First-principles data

1. orthorhombic HfSnO4 in P21212: HSE06@PBE calculated VBM–CBM gap 4.83 eV
2. monoclinic Al2Ge2O7(001) surface in C2/c, 13.7 Å thick film: PBE0@PBE calculated VBM–CBM gap 6.08 eV
3. Ga3As2Sb in Imm2: revTPSS calculated VBM–CBM gap 0.27 eV
4. GeBiInTe4 in R3m, sheet, 2 layers: HSEsol (remark: doubtful: the step to a band edge, which was taken from another method's bands, may not hold here) calculated VBM–CBM gap 0.00 eV
5. Li2MgAg4Zn in R-3m, (10-10) surface, 6.6 Å film: DFT (r2SCAN) calculated VBM–CBM gap 0.00 eV
6. rhombohedral molybdenum disulphide, two-dimensional structure, 3-layer slab: DFT-LDA calculated VBM–CBM gap 0.92 eV
7. zincblende zinc sulphide(110) surface in F-43m, 7.6 Å thick film: PBE0@PBE calculated VBM–CBM gap 4.37 eV; vs measured: bulk ZnS (zincblende, F-43m): band gap 3.8 eV (direct)
8. orthorhombic ZrB2 (zirconium diboride) in Cmmm: DFT (PBEsol) calculated VBM–CBM gap 0.00 eV
9. In2O3 (indium(III) oxide), slab model of the (0001) surface, ~10 Å thick, outermost In replaced by Y: DFT (PBE) calculated VBM–CBM gap 1.80 eV
10. orthorhombic SnSi2GeO8 in Pmmm: DFT (PBEsol) calculated VBM–CBM gap 2.30 eV
11. antiperovskite Ca3NBi in Pm-3m: DFT (PBEsol) calculated VBM–CBM gap 0.31 eV
12. rhombohedral ScHgGaO4(11-20) surface in R3m, 5.0 Å thick film: DFT-LDA calculated VBM–CBM gap 2.37 eV
13. α-germanium monoselenide, two-dimensional structure, 2-layer slab: GLLB-SC calculated VBM–CBM gap 1.78 eV; vs measured: GeSe (Pnma): band gap 1.26 eV (nanostructure, 4 layers, diffuse reflectance)
14. L12 Fe3Ga: DFT (PBE) calculated VBM–CBM gap 0.00 eV
15. fluorite CdF2 in Fm-3m, (111) surface, 9.5 Å film: PBEsol+D3(BJ) calculated VBM–CBM gap 2.96 eV; vs measured: bulk CdF2 (cubic fluorite, Fm-3m): band gap 8.0 eV
16. orthorhombic TaB (tantalum monoboride) in Cmcm, (001) slab, 6.3 Å thick film: DFT (PBE) calculated VBM–CBM gap 0.00 eV; vs measured: bulk TaB (Cmcm): band gap 0 eV (a metal, no gap)
17. LaBi3Sc2Al2O12 in P-4: DFT (PBEsol) calculated VBM–CBM gap 1.89 eV
18. tetragonal ThGeO4 (thorium germanate) in I41/a, (001) slab, 8.6 Å thick film: DFT (PBEsol) calculated VBM–CBM gap 3.77 eV
19. beta-silicon nitride(0001) surface in P63/m, 5.8 Å thick film: HSE06@PBE calculated VBM–CBM gap 3.73 eV; vs measured: bulk Si3N4 (amorphous): band gap 5.0 eV (stoichiometric)
20. trigonal HfSSe in P3m1, two-dimensional structure, 4-layer slab: hybrid DFT (HSE06) calculated VBM–CBM gap 1.24 eV
21. wilkmanite (Ni3Se4) in C2/m, (001) surface, 10.5 Å film: BLYP calculated VBM–CBM gap 0.00 eV; vs measured: bulk Ni3Se4 (C2/m): band gap 0 eV (metallic, no gap)
22. monoclinic AlGa3P2As2 in Cm: HSE03 calculated VBM–CBM gap 1.84 eV
23. Hf2SSe3 in P-3m1, sheet, 1 layer: r²SCAN+D3(BJ) calculated VBM–CBM gap 1.03 eV; vs measured: bulk Hf2SSe3 (alloy, P-3m1): band gap 1.35 eV (300 K, optical absorption edge)
24. tetragonal Cs2SnPbBr6 in P4/mmm: HSE06@PBE calculated VBM–CBM gap 1.45 eV
25. 3C-silicon carbide(110) surface in F-43m, 4.6 Å layer with hydrogen surface passivation: PBEsol+D3 calculated VBM–CBM gap 2.58 eV; vs measured: bulk SiC (3C, F-43m): band gap 2.2 eV (298 K)
26. rhombohedral InSbSe3 in R3m, two-dimensional structure, 2-layer slab: hybrid DFT (HSE06) calculated VBM–CBM gap 0.76 eV; vs measured: bulk InSbSe3 (α, orthorhombic): band gap 1.1 eV
27. CsBrF6 in R-3, (11-20) surface, 8.0 Å film: HSE06@PBE calculated VBM–CBM gap 5.24 eV
28. matlockite-type BaFI in P4/nmm: PBE+D3(BJ) calculated VBM–CBM gap 3.88 eV
29. CoHf, (110) film, about 9 Å thick, with Sn for the outermost Hf: DFT (PBEsol) calculated VBM–CBM gap 0.00 eV
30. rhombohedral InGaN2(11-20) surface in R-3m, 4.7 Å thick film: optB88-vdW calculated VBM–CBM gap 0.00 eV; vs measured: In0.5Ga0.5N (alloy, wurtzite, P63mc): band gap 1.75 eV (film, 295 K, optical absorption)
31. tetragonal BaAl2Te4(100) surface in I422, 4.2 Å thick film: rev-vdW-DF2 calculated VBM–CBM gap 1.96 eV
32. monoclinic SnPtS4 in P2/m: hybrid DFT (HSE06) calculated VBM–CBM gap 1.38 eV